Calculated properties

At the SG4 level, Pb3Sn2CdTe6 (space group #12) shows a formation energy of -0.31 eV/atom.
At the DFT (r2SCAN) level, Ta3MoO6 (space group R3) shows a D(E) averaged from about 0.2 eV below to about 0.2 eV above E_F of 0.537 states/eV per atom.
At the r²SCAN+D3(BJ) level, SrCdSi (space group I-4m2) (on the lattice of SrAgSi) shows a D(E) averaged from about 0.2 eV below to about 0.2 eV above E_F of 0.438 states/eV per atom.
At the HSE06+D3(BJ) level, HfPt2Se3Te3 (space group #156) shows a cell volume per atom of 22.5 Å^3/atom.
According to PET-OMAD-S+D3(BJ) (machine-learned potential), Mg3ZnO4 (space group #47) (-1% [010] uniaxial strain) has an elastic strain energy of 0.765 meV/atom and a uniaxial tensile stress (negative in compression) of -2.699 GPa.
At the DFT (PBEsol) level, Sr2CdO3 (space group #71) shows a calculated smallest valence-to-conduction band gap at the same k-point of 0.898 eV.
According to DFT (r2SCAN), NaBiS2 (sodium bismuth disulfide) (space group #166) (lattice parameters set to NaDyS2 values) has a lowest zone-center optical phonon frequency (negative if imaginary) of 92.44 1/cm.
According to rSCAN, CaPb3 (space group #221) has a D(E) averaged from about 0.4 eV below to about 0.4 eV above E_F of 0.421 states/eV per atom.
At the optB86b-vdW level, CsRbLi2TiSe4 (space group #3) shows a calculated smallest valence-to-conduction band gap at the same k-point of 1.986 eV.
At the DFT (r2SCAN) level, Co3PtN (space group #221) (biaxially strained by +2% in the (001) plane, cell otherwise fixed) shows a magnetization M of 1.13 μB/atom.
According to DFT (r2SCAN), IrGe (space group P213) has a cell volume per atom of 14.5 Å^3/atom. In the lab, IrGe (Pnma) shows a volume of 15.37 Å³/atom (diffraction).
At the DFT (r2SCAN) level, VRh (space group #65) (+1.6% [001] uniaxial strain) shows a lowest zone-center optical phonon frequency (negative if imaginary) of 141.4 1/cm.
At the MACE-MPA-0 (machine-learned potential) level, Au2In2SnSb (space group P-4m2) shows a c44 of 3.65 GPa, a ν_VRH of 0.432, a polycrystalline P-wave velocity of 2.780 km/s, a polycrystalline transverse sound velocity of 0.961 km/s and a θ_D from elastic constants of 110.1 K.
According to DFT (r2SCAN), YAlN2 (space group #156) (-0.5% isotropic strain within the (10-10) plane) has a lattice parameter c of 5.454 Å, a crystal density of 4.215 g/cm³, an average nearest-neighbour interatomic distance of 1.973 Å, a smallest first-neighbour distance of yttrium of 2.146 Å, a d_max from Y to its first coordination shell of 2.339 Å and an out-of-plane strain normal to (10-10) of 0.520 %.
At the SevenNet-0 (machine-learned potential) level, Co2AlGe (space group #123) (lattice parameters set to Co2AlSi values) shows a lowest zone-center optical phonon frequency (negative if imaginary) of 84.10 1/cm.
According to DFT (r2SCAN), Hf2B3C (space group #44) (lattice parameters set to Y2B3C values) has an average nearest-neighbour interatomic distance of 2.067 Å and an average Hf-site bond length (12 nearest neighbors) of 2.682 Å.
According to r²SCAN+D3(BJ), ZrTe2 (zirconium(IV) telluride) (space group #166) (remark: without LO-TO splitting) has a highest phonon wavenumber at q = 0 (without LO–TO splitting) of 215 1/cm.
At the PBE0@PBE level, zinc-blende AlAs (space group F-43m) (at 4.5 GPa) shows a calculated bandgap of 2.64 eV. In the lab, AlAs (F-43m) at ambient pressure shows a band gap of 2.2 eV (298 K).
At the SCAN+rVV10 level, La3InS6 (space group #146) shows a formation energy of -2.02 eV/atom.
At the DFT (r2SCAN) level, CsRbCaFI3 (space group #44) shows a static relative permittivity of 6.8.
According to DFT (LDA), AlB2 (aluminium diboride) (space group #191) (-0.5% [0001] uniaxial strain) (remark: without LO-TO splitting) has a highest phonon wavenumber at q = 0 (without LO–TO splitting) of 1005 1/cm. As measured, unstrained AlB2 (hexagonal AlB2-type, P6/mmm) has a highest zone-centre phonon of 980 cm⁻¹ (Raman scattering).
According to DFT (PBEsol), In2Al3PAs4 (space group #119) (+2.4% shear deformation between [001] and [100]) has a lowest zone-center optical phonon frequency (negative if imaginary) of 46.58 1/cm.
According to HSE12, Ta5W3 (space group P4/mmm) has a cell volume per atom of 17.1 Å^3/atom.
According to DFT (PBEsol), CaMg2Sb2 (space group P-3m1) (+3% biaxial strain in the (0001) plane, other dimensions held) has an average nearest-neighbour interatomic distance of 2.987 Å, a smallest first-neighbour distance of calcium of 3.303 Å and a d_max from Ca to its first coordination shell of 3.303 Å.